Calculated properties

When the titanium copper germanide Ti2CuGe in P4/mmm is calculated with HSE, the N(E) within ~0.2 eV of EF is 0.679 states/eV per atom and the ⟨vF⟩ is 3.425 10⁵ m/s.
We ran MS2 on Ti3TaO in Pm-3m and found that its N(E) within ~0.2 eV of EF is 0.551 states/eV per atom.
We ran GGA-PBEsol on C54 Si2Ti (+1.2% uniaxial strain along [001]) and found that its atomic volume is 14 A^3/atom. As measured, unstrained Si2Ti (Fddd) has a volume of 14.14 Å³/atom (diffraction).
We ran r2SCAN+D3(BJ) on Pt2S2Se4Ti in C2/m (remark: without LO-TO splitting) and found that its highest-frequency Γ mode without LO–TO splitting is 318 cm^-1.
When the indium zirconium chloride In2ZrCl6 in P-3m1 is calculated with GGA-PBEsol, the formation energy is -1.4 eV atom⁻¹.
When CN3Ta2Ti2 in P3m1 is calculated with r²SCAN, the N(E) within ~0.2 eV of EF is 0.352 states/eV per atom, the spin polarization P close to the Fermi level is 27.06 % and the highest spin magnetic moment among all atomic sites is 0.572 Bohr magnetons.
When La2Sc3P4As in Imm2 is calculated with SevenNet-l3i5 (machine-learned potential), the modulus of rigidity (Hill average) is 32.55 GPa, the E_VRH is 86.09 GPa, the maximum phonon frequency at Γ (simulation cell) is 296.7 cm^-1, the formation energy referenced to the Immm phases of La5P4As and Sc5P4As is 96.41 meV atom⁻¹, the ν (Hill average) is 0.323 and the polycrystalline P-wave velocity is 5.256 km s⁻¹.
When Cs2LiTlCl6 in Fm-3m (+1.5% biaxial strain in the (001) plane, other dimensions held) is calculated with SevenNet-l3i5 (machine-learned potential), the strain-induced change in total energy is 1.665 meV atom⁻¹ and the mean in-plane normal stress in the tension-positive convention is 0.567 GPa.
When Ca2MnO6Te in Fm-3m is calculated with PBEsol+DMFT (remark: not the ground state), the maximum dynamically screened moment of a d shell in the paramagnetic state is 4.738 Bohr magnetons and the highest instantaneous on-site magnetic moment of the d electrons is 4.766 Bohr magnetons.
We ran GGA-PBEsol on the magnesium niobium oxide MgNb2O6 in P2_1/c and found that its computed energy band gap is 3.0 eV. In the lab, MgNb2O6 (Pbcn) shows an optical gap of 4.2 eV (single crystal, 15 K, optical absorption edge).
When hexagonal close-packed Re is calculated with GGA-PBEsol, the atomic volume is 15 A^3/atom. In the lab, it shows a volume of 14.71 Å³/atom (diffraction).
We ran HSE on GeTeTi in P4/nmm and found that its atomic volume is 19 A^3/atom.
When the potassium samarium telluride KSmTe2 in R-3m is calculated with PBEsol+U, the computed energy band gap is 0.0 eV.
We ran PET-OMAD-S (machine-learned potential) on the cadmium zinc selenide CdZn3Se4 in R3m (+2.4% biaxial strain in the (11-20) plane) and found that its strain-induced change in total energy is 8.877 meV atom⁻¹ and its mean in-plane normal stress in the tension-positive convention is 2.464 GPa.
When Li2AlBS4 in I-4 is calculated with MACE-MPA-0+D3(BJ) (machine-learned potential), the lowest optical-branch frequency at the BZ center (negative for an imaginary mode) is 129.1 cm^-1.
We ran r²SCAN on As3Ga6PSb2 in P-4m2 and found that its formation energy is -0.4 eV atom⁻¹.
We ran GGA-PBEsol on SeSiY2 in R-3m and found that its atomic volume is 24 A^3/atom.
When InGa5Al2O12 in P1 is calculated with MACE-MPA-0 (machine-learned potential), the modulus of rigidity (Hill average) is 72.27 GPa, the E_VRH is 190.1 GPa, the maximum phonon frequency at Γ (simulation cell) is 711.8 cm^-1, the formation energy referenced to the R-3 phases of In3AlO6 and Ga3AlO6 is 14.38 meV atom⁻¹, the ν (Hill average) is 0.315 and the polycrystalline P-wave velocity is 6.854 km s⁻¹.
We ran HSE on P2Sc3Se in Immm and found that its N(E) within ~0.2 eV of EF is 0.235 states/eV per atom.
When AuCs5O2Te in P4/mmm is calculated with GGA-PBEsol, the lowest optical-branch frequency at the BZ center (negative for an imaginary mode) is 31.02 cm^-1.
We ran optB88-vdW on Ba2IrO4 in I4/mmm (+2.4% shear strain between [100] and [001]) and found that its N(E) within ~0.2 eV of EF is 0.565 states/eV per atom, its strain-induced change in total energy is 1.223 meV atom⁻¹ and its stress in shear is 1.071 GPa.
When the lithium tantalum oxide Li3TaO4 in C2/m (+1% biaxial strain in the (001) plane) is calculated with GGA-PBEsol, the ε(0) is 42.
When CaC2-type BaO2 (-0.75% uniaxial strain along [001]) is calculated with r2SCAN+D3(BJ)-ATM, the ε(0) is 13. Measurements on unstrained BaO2 (I4/mmm) find a static permittivity of 10.7 (298 K, at 2 MHz).
We ran HSE on the calcium rhodium indium germanide CaRh3InGe in P-6m2 and found that its formation energy is -0.7 eV atom⁻¹.